DFT results

ordered Mg0.75Zn0.25O (No. 166) (-1% uniaxial strain parallel to [0001]) was studied in r2SCAN meta-GGA, where its lattice parameter a equals 2.989 Å, its c equals 28.89 Å, its ρ_calc equals 4.510 g cm⁻³, its nearest-neighbor distance averaged over all atoms equals 2.096 Å, its smallest first-neighbour distance of oxygen equals 2.085 Å and its distance from oxygen to the furthest atom in its first coordination sphere equals 2.130 Å.

Within r2SCAN meta-GGA, SrN3Cl (No. 11) is found to have a lattice parameter a of 5.411 Å, a lattice parameter b of 4.235 Å, a c of 7.557 Å, a ρ_calc of 3.226 g cm⁻³, a nearest-neighbor distance averaged over all atoms of 1.859 Å and a conventional unit cell angle β of 101.1 °.

alpha-PbBiVO5 was studied in r2SCAN meta-GGA (remark: doubtful: two programs disagree under PBEsol), where its lattice parameter a equals 5.861 Å. In the lab, PbBiVO5 (P-1) shows a = 5.609, b = 7.111, c = 7.298 Å (298 K, X-ray and neutron diffraction, on the paper's own axes).

Within r2SCAN meta-GGA, CrB-type yttrium monosilicide (No. 63) (+1.6% uniaxial strain parallel to [100]) is found to have a lattice parameter a of 4.355 Å, a lattice parameter b of 10.54 Å, a c of 3.820 Å, a ρ_calc of 4.434 g cm⁻³, a nearest-neighbor distance averaged over all atoms of 2.733 Å and a smallest first-neighbour distance of silicon of 2.491 Å. Experiment gives YSi (orthorhombic Cmcm) a = 4.26, b = 10.53, c = 3.83 Å (300 K, powder XRD, on the paper's own axes). Experiment gives unstrained YSi (Cmcm) a density of 4.53 g/cm³ (X-ray).

moissanite-6H (carborundum) (external pressure of 5 GPa) was studied in r2SCAN meta-GGA, where its lattice parameter a equals 3.056 Å, its c equals 15.00 Å, its ρ_calc equals 3.293 g cm⁻³, its nearest-neighbor distance averaged over all atoms equals 1.871 Å, its smallest first-neighbour distance of silicon equals 1.870 Å and its distance from silicon to the furthest atom in its first coordination sphere equals 1.880 Å. In experiments on SiC (6H, P63mc) at ambient pressure, a = 3.073, c = 15.118 Å. In experiments on SiC (α (6H), P63mc) at ambient pressure, the density is 3.2 g/cm³.

Mg5GaSn (No. 123) was studied in r2SCAN meta-GGA, where its lattice parameter a equals 4.661 Å, its c equals 7.096 Å, its ρ_calc equals 3.339 g cm⁻³ and its nearest-neighbor distance averaged over all atoms equals 2.867 Å.

Within r2SCAN meta-GGA, CoSbS (cobalt sulfoantimonide) (No. 198) is found to have a lattice parameter a of 5.832 Å, a ρ_calc of 7.125 g cm⁻³ and a nearest-neighbor distance averaged over all atoms of 2.394 Å. As measured, it has a = 5.844 Å (ullmannite type, 298 K, high-pressure modification) and a density of 7.08 g/cm³ (ullmannite type, 298 K, high-pressure modification, X-ray density).

Y3ZrN4 (No. 65) was studied in r2SCAN meta-GGA, where its lattice parameter a equals 6.807 Å, its lattice parameter b equals 9.598 Å, its c equals 3.388 Å, its ρ_calc equals 6.211 g cm⁻³ and its nearest-neighbor distance averaged over all atoms equals 2.362 Å.

Within r2SCAN meta-GGA, B19 TiPt ((001) plane strained biaxially by +1%) is found to have a lattice parameter a of 4.648 Å, a lattice parameter b of 2.788 Å, a c of 4.817 Å, a ρ_calc of 12.92 g cm⁻³, a nearest-neighbor distance averaged over all atoms of 2.737 Å and a smallest first-neighbour distance of titanium of 2.737 Å. In experiments on TiPt (Pmma), a = 4.59 Å (powder, X-ray diffraction, on the paper's own axes).

Hg2ZnSeTe2 (No. 44) (external pressure of 1.5 GPa) was studied in r2SCAN meta-GGA, where its lattice parameter a equals 4.371 Å, its lattice parameter b equals 4.408 Å, its c equals 18.71 Å, its ρ_calc equals 7.377 g cm⁻³, its nearest-neighbor distance averaged over all atoms equals 2.649 Å and its smallest first-neighbour distance of selenium equals 2.505 Å.

Within r2SCAN meta-GGA, Sr2RuGa (No. 160) is found to have a lattice parameter a of 4.284 Å, a c of 24.92 Å, a ρ_calc of 4.353 g cm⁻³ and a nearest-neighbor distance averaged over all atoms of 2.858 Å.

ordered AlP0.5As0.5 (No. 166) ((0001) plane strained biaxially by +0.8%) was studied in r2SCAN meta-GGA, where its lattice parameter a equals 3.655 Å, its c equals 35.83 Å, its ρ_calc equals 3.842 g cm⁻³, its nearest-neighbor distance averaged over all atoms equals 2.562 Å, its smallest first-neighbour distance of arsenic equals 2.609 Å and its distance from arsenic to the furthest atom in its first coordination sphere equals 2.646 Å.

Within r²SCAN+D3(BJ), BiAsSe (No. 12) (external pressure of 1 GPa) is found to have a lattice parameter a of 5.713 Å, a lattice parameter b of 5.647 Å, a c of 9.982 Å, a ρ_calc of 7.484 g cm⁻³ and a nearest-neighbor distance averaged over all atoms of 2.678 Å.

Within r2SCAN meta-GGA, Li3MoO3F3 (No. 146) (external pressure of 1.5 GPa) is found to have a lattice parameter a of 5.005 Å, a c of 13.77 Å, a ρ_calc of 3.699 g cm⁻³, a nearest-neighbor distance averaged over all atoms of 1.873 Å, a smallest first-neighbour distance of molybdenum of 1.743 Å and a distance from molybdenum to the furthest atom in its first coordination sphere of 1.743 Å.

Ca2HgF6 (No. 71) ((001) plane strained biaxially by -1.2%) was studied in r2SCAN meta-GGA, where its lattice parameter a equals 3.819 Å, its lattice parameter b equals 5.420 Å, its c equals 11.79 Å, its ρ_calc equals 5.370 g cm⁻³, its nearest-neighbor distance averaged over all atoms equals 2.348 Å and its smallest first-neighbour distance of fluorine equals 2.337 Å.

Within HSE06 hybrid DFT, BaCa2Br6 (No. 162) (+1.2% uniaxial strain parallel to [0001]) is found to have a lattice parameter a of 7.444 Å, a c of 7.054 Å, a ρ_calc of 3.418 g cm⁻³, a nearest-neighbor distance averaged over all atoms of 2.944 Å, a smallest first-neighbour distance of bromine of 2.905 Å and a distance from bromine to the furthest atom in its first coordination sphere of 3.258 Å.

YAlSi (No. 187) was studied in r2SCAN meta-GGA, where its lattice parameter a equals 4.165 Å, its c equals 4.010 Å, its ρ_calc equals 3.968 g cm⁻³ and its nearest-neighbor distance averaged over all atoms equals 2.647 Å.

Mg2Cd3ZnTe6 (No. 115) was studied in r2SCAN meta-GGA, where its lattice parameter a equals 4.558 Å, its c equals 19.40 Å, its ρ_calc equals 5.015 g cm⁻³ and its nearest-neighbor distance averaged over all atoms equals 2.776 Å.

Within r2SCAN meta-GGA, KNaCaSn (No. 216) is found to have a lattice parameter a of 7.889 Å, a ρ_calc of 2.989 g cm⁻³ and a nearest-neighbor distance averaged over all atoms of 3.416 Å.

Within r2SCAN meta-GGA, MgSO4 (Cmcm) is found to have a lattice parameter a of 5.171 Å, a lattice parameter b of 7.875 Å, a c of 6.426 Å, a ρ_calc of 3.055 g cm⁻³, a nearest-neighbor distance averaged over all atoms of 1.558 Å and a d_min(Mg–any atom) of 2.003 Å. In the lab, MgSO4 (Cmcm) shows a = 5.169, b = 7.868, c = 6.467 Å (4.2 K, neutron powder diffraction, on the paper's own axes) and a density of 2.96 g/cm³ (orthorhombic).

ordered LiIn0.5Al0.5Se0.5S1.5 (No. 1) ((001) plane strained biaxially by -0.8%) was studied in HSE06 hybrid DFT, where its lattice parameter a equals 5.635 Å, its lattice parameter b equals 5.692 Å, its c equals 6.749 Å, its ρ_calc equals 3.132 g cm⁻³, its nearest-neighbor distance averaged over all atoms equals 2.345 Å and its smallest first-neighbour distance of lithium equals 2.419 Å.

Within r2SCAN meta-GGA, Zn3MoO6 (No. 146) ((0001) plane strained biaxially by -2%) is found to have a lattice parameter a of 5.080 Å, a c of 14.07 Å, a ρ_calc of 6.148 g cm⁻³, a nearest-neighbor distance averaged over all atoms of 1.890 Å, a smallest first-neighbour distance of molybdenum of 1.820 Å and a distance from molybdenum to the furthest atom in its first coordination sphere of 1.820 Å.

Rh2Co3Ni (No. 12) (+1% uniaxial strain parallel to [001]) was studied in r2SCAN meta-GGA, where its lattice parameter a equals 8.422 Å, its lattice parameter b equals 2.597 Å, its c equals 7.288 Å, its ρ_calc equals 10.13 g cm⁻³, its nearest-neighbor distance averaged over all atoms equals 2.527 Å and its smallest first-neighbour distance of rhodium equals 2.537 Å.

LaNbO4 (lanthanum orthoniobate) (No. 88) (+1.5% uniaxial strain parallel to [001]) was studied in r2SCAN meta-GGA, where its lattice parameter a equals 5.388 Å, its c equals 11.80 Å, its ρ_calc equals 5.736 g cm⁻³, its nearest-neighbor distance averaged over all atoms equals 1.972 Å, its smallest first-neighbour distance of oxygen equals 1.866 Å and its distance from oxygen to the furthest atom in its first coordination sphere equals 1.866 Å. When unstrained LaNbO4 (monoclinic, C2/c) is measured, the density is 5.906 g/cm³ (powder, X-ray density, XRD unit cell).

Within r2SCAN meta-GGA, MgB2GeN4 (No. 121) (external pressure of 4 GPa) is found to have a lattice parameter a of 3.991 Å, a c of 8.373 Å, a ρ_calc of 4.348 g cm⁻³, a nearest-neighbor distance averaged over all atoms of 1.704 Å, a smallest first-neighbour distance of boron of 1.642 Å and a distance from boron to the furthest atom in its first coordination sphere of 1.642 Å.

Sn2GePb5 (No. 6) ((001) plane strained biaxially by +3%) was studied in DFT (PBEsol), where its lattice parameter a equals 8.418 Å, its lattice parameter b equals 4.836 Å, its c equals 8.082 Å, its ρ_calc equals 7.256 g cm⁻³, its nearest-neighbor distance averaged over all atoms equals 2.836 Å and its smallest first-neighbour distance of tin equals 2.830 Å.

FeSi-type PtAl (+2.4% uniaxial strain parallel to [111]) was studied in r2SCAN meta-GGA, where its lattice parameter a equals 4.894 Å, its ρ_calc equals 12.60 g cm⁻³, its nearest-neighbor distance averaged over all atoms equals 2.597 Å, its smallest first-neighbour distance of platinum equals 2.593 Å, its distance from platinum to the furthest atom in its first coordination sphere equals 2.685 Å and its mean ε_trans equals -0.746 %. In experiments on unstrained PtAl (FeSi type, P213), a = 4.863 Å (powder XRD with LaB6 standard). In experiments on unstrained PtAl (P213), the density is 12.8 g/cm³ (X-ray).

Within r2SCAN meta-GGA, SrCu3O4 (Cmmm) is found to have a lattice parameter a of 5.468 Å, a lattice parameter b of 10.92 Å, a c of 3.558 Å, a ρ_calc of 5.350 g cm⁻³, a nearest-neighbor distance averaged over all atoms of 2.013 Å and a mean separation ⟨d⟩ between oxygen and its 3 closest neighbors of 1.926 Å.

Within r²SCAN+D3(BJ), VSe2 (vanadium(IV) selenide) (No. 160) (external pressure of 3 GPa) is found to have a lattice parameter a of 3.295 Å, a c of 18.20 Å, a ρ_calc of 6.082 g cm⁻³, a nearest-neighbor distance averaged over all atoms of 2.469 Å, a smallest first-neighbour distance of vanadium of 2.467 Å and a distance from vanadium to the furthest atom in its first coordination sphere of 2.473 Å.

Within r2SCAN meta-GGA, Ag2LiAsSe4 (I-4) is found to have a lattice parameter a of 5.965 Å, a c of 11.32 Å, a ρ_calc of 5.058 g cm⁻³, a nearest-neighbor distance averaged over all atoms of 2.451 Å and a mean separation ⟨d⟩ between selenium and its 4 closest neighbors of 2.545 Å.

Within r2SCAN meta-GGA, AlB2 (aluminium diboride) (No. 191) is found to have a lattice parameter a of 2.993 Å, a c of 3.262 Å, a ρ_calc of 3.190 g cm⁻³, a nearest-neighbor distance averaged over all atoms of 1.944 Å and a mean separation ⟨d⟩ between aluminum and its 12 closest neighbors of 2.376 Å. As measured, it has a = 3.006, c = 3.252 Å (AlB2 type, hP3) and a density of 3.172 g/cm³.

RbCa2TaO5 (No. 71) was studied in r2SCAN meta-GGA, where its lattice parameter a equals 3.985 Å, its lattice parameter b equals 6.057 Å, its c equals 10.90 Å, its ρ_calc equals 5.384 g cm⁻³ and its nearest-neighbor distance averaged over all atoms equals 2.169 Å.